At the r2SCAN meta-GGA level, Na3Li5F8 in F222 shows a calculated density of 2.75 g cm⁻³, a formation energy with respect to competing phases of 47 meV atom⁻¹ and an energy of cohesion of 4.18 eV atom⁻¹. According to r²SCAN+rVV10, Te₆ICl₂ in Cm has a theoretical direct gap E_g^dir of 0.82 eV. According to r2SCAN meta-GGA, YbLiSb in P-62m has a shear modulus μ of 33.3 GPa and a Young modulus of 79 GPa. According to HSEsol, SrGeB₂Se₆ in P1 has an average volume per atom of 21.9 Å^3/atom. According to r2SCAN meta-GGA, RbLuS₂O₈ in P-3m1 has a net spin moment of 0.00 Bohr magnetons per atom. At the r2SCAN meta-GGA level, KRhSb in P4/nmm shows a net spin moment of 0.06 Bohr magnetons per atom. According to r2SCAN meta-GGA, Zn₃Au₇K₂ in P-6m2 has a calculated density of 11.04 g cm⁻³, an energy of cohesion of 2.78 eV atom⁻¹ and an electronic density of states at the Fermi level N(E_F) of 0.34 per eV per atom. At the r²SCAN+rVV10 level, Mg(HF)2(BF4)2 in P21/c (orbitals: B F H Mg) shows a Mg s contribution to the monolayer valence band maximum of 0.0 %, a B s-orbital character of the CBM in the freestanding monolayer of 9 %, a B p contribution to the monolayer conduction band minimum of 0.0 %, a F s-orbital character of the CBM in the freestanding monolayer of 12 %, a F p contribution to the monolayer conduction band minimum of 3 % and a H s-orbital character of the CBM in the freestanding monolayer of 16 %. At the r²SCAN+rVV10 level, Si2ON2 in Cmc21 shows a formation enthalpy of -1.87 eV atom⁻¹. When it is measured, the formation enthalpy is -887.5 kJ/mol (sinoite, 298.15 K). According to r2SCAN meta-GGA, Na2InAlTe4 in I-4 has a formation enthalpy of -0.80 eV atom⁻¹. At the r2SCAN meta-GGA level, Na3RuH7 in Imm2 shows a Bader charge on H of -0.42 e. At the r²SCAN+U level, Rb2KCrF6 in Fm-3m shows a calculated density of 3.65 g cm⁻³. According to DFT (PBEsol), HgPb₂F₆ in P31c has a formation enthalpy of -2.01 eV atom⁻¹. According to r²SCAN+U, TcCr₂NiO₆ in R3 has a bulk modulus B of 221 GPa. At the r²SCAN+U level, VCr₂O₆ in P4₂/mnm shows a net spin moment of 0.56 Bohr magnetons per atom. According to r2SCAN meta-GGA, Ni₃Ta in I4/mmm has an average volume per atom of 12.0 Å^3/atom. Experiment gives Ni3Ta (Pmmn) a volume of 12.34 Å³/atom (diffraction). According to HSE06+D3, lutetium oxyfluoride in P4/nmm has a theoretical direct gap E_g^dir of 6.52 eV, a calculated density of 9.30 g cm⁻³ and a formation energy with respect to competing phases of 30 meV atom⁻¹. According to r²SCAN+D4, silicon tetrafluoride in I-43m has a calculated density of 2.35 g cm⁻³. As measured, SiF4 (I-43m) has a density of 2.18 g/cm³. According to r²SCAN+rVV10, KCu4S3 in P4/mmm has a formation enthalpy of -0.53 eV atom⁻¹. According to HSE06 hybrid DFT, Hf3GeO8 in Pca21 has an average volume per atom of 10.8 Å^3/atom. At the r²SCAN+rVV10 level, ZrTi2S6 in P-31m shows a theoretical electronic band gap of 0.51 eV. At the a learned potential, which relaxed it where DFT didn't level, TlLi₅S₄ in Pmm2 shows a MLIP-relaxed volume of 18.36 Å^3/atom, an E_form (relaxed and evaluated with an ML potential) of -1.181 eV atom⁻¹ and an energy above the convex hull after relaxation with a machine-learned potential alone of 57 meV atom⁻¹. According to r2SCAN meta-GGA, RuCrCa₂O₆ in R-3 has a theoretical direct gap E_g^dir of 0.80 eV. According to r2SCAN meta-GGA, TaHf₂LuO₈ in C2 has an average volume per atom of 11.6 Å^3/atom. According to PBE+D3, AlLi₅Te₄ in P2₁/m has a calculated density of 4.14 g cm⁻³. According to G0W0 from r²SCAN, Li2CuGaP2 in P-4m2 has a theoretical direct–fundamental quasiparticle gap difference (G₀W₀, electron–hole interaction neglected) of 0.06 eV. At the r2SCAN meta-GGA level, beryllium fluoride in I-4m2 shows a calculated density of 1.93 g cm⁻³ and an energy of cohesion of 5.34 eV atom⁻¹. In the lab, BeF2 (amorphous) shows a density of 1.986 g/cm³ (298 K). In the lab, BeF2 (cristobalite) shows a cohesive energy of 4.94 eV per atom. At the r²SCAN+rVV10 level, Ca₃B₂O₄F₄ in C2 shows a formation enthalpy of -3.46 eV atom⁻¹. At the DFT (PBE) level, NaNbO3 in Pm-3m shows a net spin moment of 0.00 Bohr magnetons per atom. At the r²SCAN+U level, Ta2Mo2O11 in R-3m shows a theoretical direct gap E_g^dir of 3.12 eV. At the r²SCANh level, TaAcO₄ in Cmc2₁ shows a formation enthalpy of -3.55 eV atom⁻¹. According to r²SCAN+U, Ni₂BaTeO₆ in P-31m has a formation enthalpy of -1.68 eV atom⁻¹.